r2SCAN run on cubic cobalt distannide (#225) finished: cell volume per atom = 19 Å^3/atom; vs observed: CoSn2 (I4/mcm): volume 18.42 Å³/atom (diffraction)
MACE-MPA-0 (machine-learned potential) run on cubic MgScIrCu (#216) finished: cell volume per atom = 16 Å^3/atom
HSE06 run on monoclinic Pb₂Sn₂HgS₅ (#8), biaxial ε∥ = +1.5%, (010) plane finished: cell volume per atom = 27 Å^3/atom
SevenNet-0+D3(BJ) (machine-learned potential) run on HfZrS4 (P2/m), -1% uniaxial strain along [010] finished: cell volume per atom = 22 Å^3/atom
PET-OMat-S (machine-learned potential) run on Mg6TiO8 (Fm-3m) finished: cell volume per atom = 10 Å^3/atom
LDA run on wurtzite boron phosphide finished: cell volume per atom = 11 Å^3/atom; vs observed: BP (F-43m): volume 11.68 Å³/atom (diffraction)
PBEsol run on Nb8Cu (I4/mmm) finished: cell volume per atom = 17 Å^3/atom
rSCAN run on tetragonal NbCu₂Al (#99) finished: cell volume per atom = 14 Å^3/atom
rVV10 run on TaSe2 (R-3m) finished: cell volume per atom = 23 Å^3/atom; vs observed: TaSe2 (P63/mmc): volume 21.58 Å³/atom (diffraction)
rVV10 run on trigonal HfSnPtSe₆ (#149) finished: cell volume per atom = 26 Å^3/atom
HSE06 run on PbSiS4 (I-4) finished: cell volume per atom = 27 Å^3/atom
LAK run on cubic ScPdPtZn (#216) finished: cell volume per atom = 17 Å^3/atom
HSE06 run on tetragonal CaMnCoP₂ (#119) finished: cell volume per atom = 14 Å^3/atom
LDA run on rhombohedral AlGaSb₂ (#160), 1:1 superlattice finished: cell volume per atom = 28 Å^3/atom
mBEEF run on Cu4BP (P4/mmm) finished: cell volume per atom = 12 Å^3/atom
TM run on trigonal Mg₆Pd₂Cu (#164) finished: cell volume per atom = 17 Å^3/atom